First-principles data

Task: estimate the DFT (LDA) result for Hf$_5$Zr$_2$C$_7$ in I4/mmm.
Answer: near-Fermi-level density of states (DOS, window half-width ≈ 0.4 eV) 0.151 states/eV per atom

As measured, Mn3Ga (I4/mmm) has an ordered moment of 3 μB (powder, for Mn, neutron diffraction).
Task: estimate the DFT (PBEsol) result for cubic Mn$_3$Ga in Fm$\bar{3}$m (FM ordering).
Answer: near-Fermi-level density of states (DOS, window half-width ≈ 0.4 eV) 1.326 states/eV per atom, spin polarisation near the Fermi level 15.28 % and maximum local spin moment 1.177 μ_B

Task: estimate the DFT (PBE) result for PtNi3 in C2/m (no spin) (remark: doubtful).
Answer: near-Fermi-level density of states (DOS, window half-width ≈ 0.4 eV) 2.016 states/eV per atom

Q: What does DFT (r2SCAN) give for Ru$_{11}$Rh in Amm2?
A: The near-Fermi-level density of states (DOS, window half-width ≈ 0.4 eV) is 0.805 states/eV per atom.

Task: estimate the DFT (PBE) result for Ti5S8 in C2/m (-1.2% biaxial strain in the (001) plane).
Answer: near-Fermi-level density of states (DOS, window half-width ≈ 0.4 eV) 0.559 states/eV per atom, strain energy 2.285 meV atom⁻¹ and mean in-plane stress σ$_∥$ (positive = tensile) -1.857 GPa

Q: What does PW91 give for Sb$_4$Ga$_3$P$_5$As$_2$ in R3m?
A: The near-Fermi-level density of states (DOS, window half-width ≈ 0.4 eV) is 0.280 states/eV per atom.

Task: estimate the rev-vdW-DF2 result for MgCuO2 in P4mm (at 4 GPa) (remark: doubtful).
Answer: near-Fermi-level density of states (DOS, window half-width ≈ 0.4 eV) 0.223 states/eV per atom

Q: What does PW91 give for Li2Pd2PtSN8 in C2/m (+2.25% shear strain between [010] and [001])?
A: The near-Fermi-level density of states (DOS, window half-width ≈ 0.4 eV) is 0.571 states/eV per atom.

Task: estimate the DFT (r2SCAN) result for MnFeNi$_2$ in Pmmm.
Answer: near-Fermi-level density of states (DOS, window half-width ≈ 0.4 eV) 0.572 states/eV per atom and maximum local spin moment 3.481 μ_B

When MnHg (Pm-3m) is measured, the ordered moment is 3.9 μB (for Mn, neutron diffraction).
Q: What does PW91 give for B2 MnHg?
A: The near-Fermi-level density of states (DOS, window half-width ≈ 0.4 eV) is 0.565 states/eV per atom and the maximum local spin moment is 4.158 μ_B.

Task: estimate the DFT (PBE) result for TaNb$_2$WC$_2$ in P3m1 ((0001) biaxial strain, ε$_∥$ = -3%, ε$_⊥$ = 0).
Answer: near-Fermi-level density of states (DOS, window half-width ≈ 0.4 eV) 0.381 states/eV per atom, strain energy 49.98 meV atom⁻¹ and mean in-plane stress σ$_∥$ (positive = tensile) -20.68 GPa

Task: estimate the DFT (PBEsol) result for TiTaMoAl$_9$ in Fmm2.
Answer: near-Fermi-level density of states (DOS, window half-width ≈ 0.4 eV) 0.267 states/eV per atom

Task: estimate the PW91 result for NbAl5 in P6322 (remark: doubtful).
Answer: near-Fermi-level density of states (DOS, window half-width ≈ 0.4 eV) 0.502 states/eV per atom

Task: estimate the DFT (PBEsol) result for FeGe$_2$Te$_2$Se in P1 (remark: not the ground state).
Answer: near-Fermi-level density of states (DOS, window half-width ≈ 0.4 eV) 0.730 states/eV per atom, spin polarisation near the Fermi level -48.87 % and maximum local spin moment 2.850 μ_B

Task: estimate the PBE+rVV10L result for TiMo$_3$Se$_4$Te$_4$ in P3m1 ((0001) in-plane biaxial strain of -1%).
Answer: near-Fermi-level density of states (DOS, window half-width ≈ 0.4 eV) 0.335 states/eV per atom

Q: What does DFT (r2SCAN) give for Hf$_6$C$_5$N in C2/m?
A: The near-Fermi-level density of states (DOS, window half-width ≈ 0.4 eV) is 0.133 states/eV per atom.